Simulation summary

Q: What does DFT-PBEsol give for Al2Ga4P5Sb in Cm (+1.6% (010) biaxial strain) (remark: doubtful)?
A: The electron effective mass m* is 0.32 m₀.

Q: What does SevenNet-l3i5+D3(BJ) (machine-learned potential) give for Ba2O9SrTi3 in Pmm2?
A: The ΔEf is -3.20 eV atom⁻¹.

Q: What does PBE+D3(BJ) give for Br3Sb in C2/m?
A: The highest Γ-point phonon frequency of the simulation cell is 193.6 cm-1.

Q: What does DFT (LDA) give for Ni2PdSi4Ti in Pm?
A: The ΔEf is -0.52 eV atom⁻¹.

Task: estimate the SevenNet-l3i5 (machine-learned potential) result for In2GaAlSe6 in R3.
Answer: bulk elastic modulus 60 GPa

Task: estimate the GLLB-SC result for a 2D sheet of ordered W0.5Mo0.5S2.
Answer: theoretical minimum vertical band gap 2.470 eV

Q: What does DFT-r2SCAN give for HgIn2Te4 in Aem2?
A: The ΔEf is -0.40 eV atom⁻¹.

Q: What does r2SCAN+rVV10 give for Y2SnSiO7 in Cm (on the lattice of Y2GeSiO7)?
A: The electron effective mass m* is 0.51 m₀.

Task: estimate the PBE+D3(BJ) result for ordered In0.125Ga0.875Se0.875S0.125 in P3m1 (uniaxial strain ∥ [11-20]: -1%).
Answer: electron effective mass m* 0.12 m₀

Q: What does PET-OMat-S (machine-learned potential) give for BiBrCl5Cs2In in I4mm?
A: The volume per atom is 39.4 Å^3/atom.

Q: What does MACE-MPA-0 (machine-learned potential) give for 2H-CSi (+2% (11-20) biaxial strain) (remark: without LO-TO splitting)?
A: The highest Γ-point phonon frequency is 792 cm-1.
Experiment gives unstrained CSi (3C (zinc blende), F-43m) a highest zone-centre phonon of 797.5 cm⁻¹ (292 K, FTIR reflectance).

Q: What does PBE+D3(BJ) give for NiPtTe2 in R3m (+0.5% (0001) biaxial strain)?
A: The volume per atom is 20.7 Å^3/atom.

Task: estimate the DFT-PBEsol result for NiRuSi4 in R-3m (at a pressure of 1.5 GPa).
Answer: volume per atom 13.8 Å^3/atom

Task: estimate the DFT-HSE06 result for Sr2TiSnO6 in Fm-3m (on the lattice of Ba2TiSnO6).
Answer: theoretical VBM–CBM gap 4.51 eV

Task: estimate the DFT-PBE result for GeO3Si in Pm-3m.
Answer: Hill-averaged Poisson ratio 0.257, longitudinal sound velocity vl (polycrystalline) 8.634 km/s, shear sound speed (polycrystalline) 4.937 km/s and Debye temperature derived from elastic moduli 773.6 K

Q: What does DFT-PBEsol give for ordered Hf0.8Zr0.2N in R-3m (+2% (010) biaxial strain)?
A: The theoretical VBM–CBM gap is 0.00 eV.

Task: estimate the PBE0@PBE result for beta-N4Sn3.
Answer: theoretical minimum vertical band gap 1.974 eV
Experiment gives N4Sn3 (γ, spinel, Fd-3m) a band gap of 1.6 eV (direct, approximate).

Task: estimate the PET-OMat-S (machine-learned potential) result for cubic perovskite CrO3Sr in Pm-3m.
Answer: shear modulus (VRH average) 70.02 GPa, E_Hill 182.3 GPa, Hill-averaged Poisson ratio 0.301, longitudinal sound velocity vl (polycrystalline) 6.775 km/s, shear sound speed (polycrystalline) 3.612 km/s and Debye temperature derived from elastic moduli 530.6 K

Q: What does PBE+U give for As2GdSb2Sr2 in Fdd2?
A: The a-axis lattice constant is 15.61 Å, the b is 18.11 Å and the c-axis length is 5.993 Å.

Q: What does DFT-PBEsol give for NaMo2O4 in Fd-3m (remark: not the ground state)?
A: The crystal density is 5.443 g/cm3, the mean NN distance is 2.081 Å, the a-axis lattice constant is 8.797 Å and the average nearest-neighbor distance at the 4-coordinate Na site is 2.142 Å.

Task: estimate the MACE-MPA-0 (machine-learned potential) result for ordered W0.5Mo0.5B2 in P-3m1 (P-3m1 atomic arrangement with 0% mixed pairs).
Answer: ΔEf -0.40 eV atom⁻¹

Task: estimate the PET-OMAD-S (machine-learned potential) result for Al2CdLi4Pd in R3m.
Answer: bulk elastic modulus 56 GPa

Q: What does DFT-PBE give for ordered ScTa0.5Nb0.5N2 in P3m1 (+2.4% (11-20) biaxial strain) (remark: doubtful)?
A: The strain energy Es is 20.68 meV per atom.

Q: What does PET-OMat-S (machine-learned potential) give for MnCoSb2As2 in Pm?
A: The volume per atom is 18.1 Å^3/atom.